crystal & space group & case & method & remark & result & experiment \\
\hline
CrNbO$_4$ (chromium niobate) & Cmmm, #65 & under uniaxial strain of +2.25% in the [010] direction, other dimensions fixed & DFT-r2SCAN & - & max. atomic spin moment m$_s$ 2.850 μ_B & - \\
SnMoSe4 & - & sheet & DFT-PBE & - & average nearest-neighbour interatomic distance 2.594 Å; vertical height h between the lowest and highest atoms 3.360 Å; unit cell dimension a 3.447 Å; b-axis lattice constant 6.691 Å; average nearest-neighbor distance at the 3-coordinate Se site 2.698 Å & - \\
MnTe & Fm-3m & - & revTPSS & not the ground state & mean atomic volume 23.5 A^3/atom & MnTe (P63/mmc): volume 25.70 Å³/atom (300 K, diffraction) \\
PbGe$_4$Se$_3$Te$_2$ & R3m, #160 & (0001) biaxial strain, ε = +2.4% & DFT (LDA) & - & total energy per atom referenced to zero strain 8.241 meV atom⁻¹; average of the two in-plane principal stresses (tension taken as positive) 2.251 GPa & - \\